Computed values

- triclinic C₁₂H₁₀Br₄Hg₂N₄ [P1̄, no. 2]: r2SCAN+rVV10 bandgap pressure coefficient αP -97.1 meV/GPa, theoretical volume deformation potential of the band gap aV 1.07 eV, theoretical volume deformation potential of the minimum direct band gap 0.70 eV, B 11.0 GPa
- orthorhombic GaPd₂Pr [Pnma, no. 62]: r2SCAN (remark: metallic, and in good metals electrons carry most of the heat) K/μ 3.16, longitudinal wave velocity 4.10 km/s, speed of sound (transverse waves) 1.93 km/s, mean acoustic wave velocity 2.17 km/s, Debye temperature θD 241 K, theoretical minimum κL 0.61 W m-1 K-1
- orthorhombic CuNiO₄Sn [Imma, no. 74]: r2SCAN+U formation energy per atom -1.3 eV atom⁻¹
- Sr2PtSi3 [P6/mmm]: r2SCAN σ_abs/V for a small spherical nanoparticle in water at λ = 400–700 nm 13 μm²/μm³, σ_abs/V for a small spherical nanoparticle in water at λ = 700–1350 nm 8.0 μm²/μm³
- BaSrCu2As2 [P-3m1]: r2SCAN electric field gradient Vzz at Ba -7.82 ×10²¹ V/m², asymmetry parameter of the electric field gradient at Ba 0.00, magnitude of the Ba quadrupole coupling constant 44.6 MHz, highest Ba NQR frequency 22.3 MHz, electric field gradient Vzz at Sr -1.66 ×10²¹ V/m², asymmetry parameter of the electric field gradient at Sr 0.00
- tetragonal In₂MgRh₂ [P4/mbm, no. 127]: r2SCAN real part of the dielectric constant at a wavelength of 633 nm -1.9, imaginary part of the dielectric constant at a wavelength of 633 nm 14
- tetragonal lithium tetrabromoaluminate [P4̄2c, no. 112]: r2SCAN+rVV10 electron mass m* in the basal (ab) plane 0.42 mₑ, c-axis electron effective mass 0.43 mₑ
- ScV2O6 [Cm]: r2SCAN+U Sc 3d electron count per atom (filled states) 1.1, DOS-weighted average of E − E_VBM over occupied Sc 3d states -4.57 eV, V 3d electron count per atom (filled states) 2.9, DOS-weighted average of E − E_VBM over occupied V 3d states -4.84 eV, O 2p electron count per atom (filled states) 4.8, DOS-weighted average of E − E_VBM over occupied O 2p states -4.31 eV
- trigonal Eu₄I₃P₂ [P3̄m1, no. 164]: r2SCAN+rVV10 net spin moment 3.0 μB per atom
- LiSr2TcH6 [P-3m1]: r2SCAN me* (DOS) 4.1 mₑ, CB effective density of states at 300 K 2.1e+20 cm^-3, energy of the next conduction band above the lowest one 0.00 eV, hole effective mass 10 mₑ, hole DOS mass mdh 17 mₑ, VB effective density of states at 300 K 1.7e+21 cm^-3
- tetragonal Mg₂Pt₃Sc [P4/mmm, no. 123]: r2SCAN unscreened intraband plasma energy 6.21 eV, minimum unscreened plasma energy over polarizations 4.28 eV, energy of the lowest-lying plasmon 14.00 eV, −ε1/ε2 at 633 nm 0.68, solar absorptance αs (opaque) 32 %, visible transmittance T_vis at a film thickness of 10 nm 28 %
- orthorhombic Ca₃PZn [Pnma, no. 62]: r2SCAN+rVV10 electric field gradient Vzz at Zn -1.73 ×10²¹ V/m², asymmetry parameter of the electric field gradient at Zn 0.83, magnitude of the Zn quadrupole coupling constant 5.10 MHz, highest Zn NQR frequency 1.39 MHz, electric field gradient Vzz at P -1.40 ×10²¹ V/m², asymmetry parameter of the electric field gradient at P 0.40
- rhombohedral manganese phosphorus triselenide [R3̄, no. 148]: r2SCAN+rVV10 shear modulus G 18.0 GPa, Young's modulus (Y) 44.8 GPa, Poisson's ratio σ 0.25, volumetric mass density 4.58 g/cm³, B 24.1 GPa, universal anisotropy index (5G_V/GR + KV/KR − 6) 3.1; vs experimental value: bulk modulus = 35 GPa (powder, high-pressure XRD equation of state)
- Mo3Co3N [Fd-3m]: r2SCAN with spin–orbit coupling Mo orbital moment for magnetization along the a axis -0.004 μB
- tetragonal La₂O₂Sb₃Sr₄ [I4/mmm, no. 139]: r2SCAN+rVV10 DOS at EF 0.37 per eV per atom
- SrAg3Co4O12 [Im-3]: r2SCAN+U average volume per atom 10 Å³/atom